Na2La4Ta2S11O (P1), at 1.5 GPa by r2SCAN => static dielectric constant 25.6
V2Al3 (C2/m, no. 12), -2% uniaxial strain along [001] by r2SCAN => density of states within about 0.2 eV of the Fermi level 0.351 states/eV per atom, energy relative to the unstrained cell 3.127 meV/atom, uniaxial stress, positive in tension -3.419 GPa
Cd6S5Se (P3m1, no. 156) by PET-MAD-S 1.6 (machine-learned potential) => lowest optical phonon at the zone centre (negative if imaginary) 22.23 cm⁻¹, mean lattice thermal conductivity at 300 K 5.588 W/(m K), lattice thermal conductivity across the c axis at 300 K 5.777 W/(m K), lattice thermal conductivity along the c axis at 300 K 5.209 W/(m K), mean lattice thermal conductivity at 300 K with a single isotope of each element 5.767 W/(m K)
ordered GaP0.6Sb0.4 (R3m, no. 160) by r2SCAN => volume 23.5 Å³ per atom
Ba2ZnSi (R3m, no. 160) by PBEsol => density of states within about 0.2 eV of the Fermi level 0.782 states/eV per atom, mean Fermi velocity 2.549 10⁵ m/s, shear modulus (Hill average) 10.67 GPa, Young's modulus (Hill average) 27.50 GPa, elastic constant C11 64.90 GPa, elastic constant C12 13.14 GPa
ZnSe (R3m, no. 160), -1% biaxial strain in the (0001) plane by PET-OMat-S (machine-learned potential) => energy relative to the unstrained cell 1.837 meV/atom, mean in-plane stress, positive in tension -1.237 GPa
B20 NiSi, -1% biaxial strain in the (001) plane by r2SCAN => density 6.509 g/cm³, mean distance to the nearest neighbour 2.332 Å, shortest distance from Si to its first shell of neighbours 2.332 Å, longest distance from Si to its first shell of neighbours 2.430 Å, strain normal to the (001) plane 1.505 % [observed: unstrained NiSi (B31 (MnP type), Pnma): density 5.86 g/cm³]
BaSeSO6 (R3), +0.8% biaxial strain in the (0001) plane by HSE06+D3 (remark: without LO-TO splitting) => highest zone-center phonon frequency 1264 cm⁻¹
Mo3Al5 (Cmmm, no. 65) by WC => density of states within about 0.2 eV of the Fermi level 0.674 states/eV per atom
LuZr4 (I4/m, no. 87), on the lattice of ScZr4 by PBEsol => calculated band gap 0.00 eV
NaRhO2 (Fd-3m, no. 227) by HSE06 => calculated band gap 3.32 eV [observed: NaRhO2 (R-3m): band gap 1.8 eV (298 K, UV-vis diffuse reflectance)]
LaSc2In (P4/mmm), on the lattice of LaY2In by PBEsol+SOC => density of states within about 0.2 eV of the Fermi level 1.140 states/eV per atom
BeZnI2Br2 (C2, no. 5) by r2SCAN+D3(BJ) => formation energy -1.05 eV per atom
LaScPd2 (P4/mmm, no. 123) by PBEsol => lowest optical phonon at the zone centre (negative if imaginary) 68.28 cm⁻¹
ScZr2Al (I-4m2) by r2SCAN => resistivity times mean free path, ρλ (in the basal plane) 33.69 10⁻¹⁶ Ω m², resistivity times mean free path, ρλ (along c) 21.27 10⁻¹⁶ Ω m²
V6Cr3Mo (Amm2, no. 38) by MS2 => density of states within about 0.4 eV of the Fermi level 1.181 states/eV per atom
ReIr3 (P63/mmc) by AM05 => formation energy -0.15 eV per atom
SrBa2Zn2Ga2 (R-3m, no. 166) by r2SCAN+SOC (remark: doubtful: it includes the strain energy of another functional's geometry) => formation energy -0.37 eV per atom
Hf2AlN3 (Immm, no. 71), on the lattice of Hf2ZrN3 by LDA => density of states within about 0.2 eV of the Fermi level 0.280 states/eV per atom
ZrPtSn (F-43m, no. 216), +1.5% uniaxial strain along [001] by WC => energy relative to the unstrained cell 2.105 meV/atom, uniaxial stress, positive in tension 2.230 GPa
Cu2AlInSe4 (I-4, no. 82) by PET-OMAD-S (machine-learned potential) => mean lattice thermal conductivity at 300 K 4.528 W/(m K), lattice thermal conductivity across the c axis at 300 K 4.609 W/(m K), lattice thermal conductivity along the c axis at 300 K 4.366 W/(m K), mean lattice thermal conductivity at 300 K with a single isotope of each element 4.558 W/(m K)
ZrTiNi2Ge4 (P4mm), at 15 GPa by HISS => calculated band gap 0.00 eV
FrPtF6 (R-3m) by PBEsol => density 5.715 g/cm³, mean distance to the nearest neighbour 2.074 Å, mean distance from F to its nearest neighbour 1.900 Å
Pb7Se4Te3 (R3m, no. 160) by r2SCAN (remark: doubtful) => hole mass (harmonic mean over directions) 0.151 m_e
Ag2LiAsSe4 (I-4, no. 82) by HSEsol => calculated band gap 1.37 eV
TiTeHI (R3m, no. 160) by LDA (remark: without LO-TO splitting) => highest zone-center phonon frequency 869 cm⁻¹
WFeCoSi (F-43m, no. 216), on the lattice of NbFeCoSi by WC => net magnetic moment 0.61 μB per atom
Cr6AlGaN2 (Fm-3m, no. 225) by rMS-RPBEl => volume 11.1 Å³ per atom
InGa3N4 (Pmm2) by r2SCAN => volume 12.3 Å³ per atom
Zr6Al3CN2 (C2/m, no. 12) by PBEsol => density of states within about 0.4 eV of the Fermi level 0.377 states/eV per atom, shear modulus (Hill average) 82.81 GPa, Young's modulus (Hill average) 207.5 GPa, Poisson's ratio (Hill average) 0.253, longitudinal speed of sound in a polycrystal 6.651 km/s, transverse speed of sound in a polycrystal 3.824 km/s
MnRhBi (F-43m, no. 216) by HSE06 => net magnetic moment 1.41 μB per atom
CrFePt2Pd2Cu2 (C222) by PBEsol (remark: not the ground state) => energy of mixing from FePtPdCu and CrPtPdCu in the I-4m2 structure 7.308 meV/atom, Poisson's ratio (Hill average) 0.318, longitudinal speed of sound in a polycrystal 4.956 km/s, transverse speed of sound in a polycrystal 2.559 km/s, elastic Debye temperature 359.8 K